[MACE-MPA-0 (machine-learned potential)] PbHg5Se6 [P3m1]: mean atomic volume = 32.6 Å3/atom
[B3LYP] wurtzite cuprous chloride, biaxially strained by +3% in the (0001) plane: calculated min. direct gap = 2.069 eV; vs experiment: unstrained CuCl (zincblende, F-43m): band gap = 3.42 eV (4 K, exciton absorption series)
[WC] Ti2Co2GeSi [P-6] (remark: doubtful: it includes the strain energy of another functional's geometry): formation energy per atom = -0.76 eV atom⁻¹
[DFT-PBE] Ge2N4Ti [R3m, rhombohedral]: mean atomic volume = 10.6 Å3/atom
[DFT-PBEsol] kyawthuite (bismuth antimonate) [C2/c, monoclinic], biaxially strained by +2% in the (001) plane: lowest q = 0 optical phonon frequency ν_opt (minus sign if imaginary) = 46.55 cm^-1, direction-averaged optical dielectric constant = 5.658, isotropically averaged refractive index n(λ → ∞) = 2.379
[EAM (force field)] CoCu5Ni4 [P-6m2, hexagonal]: mean atomic volume = 11.5 Å3/atom
[DFT-PBE] GaO3Sc [R3c, rhombohedral], ε_[11-20] = +0.8%, uniaxial: mean atomic volume = 11.1 Å3/atom
[PET-OMat-S (machine-learned potential)] 2H delafossite copper(I) aluminate (remark: without LO-TO splitting): highest phonon wavenumber at q = 0 (without LO–TO splitting) = 817 cm^-1; vs experiment: CuAlO2 (delafossite 3R, R-3m): highest zone-centre phonon = 773 cm⁻¹ (powder, 300 K, Raman spectroscopy)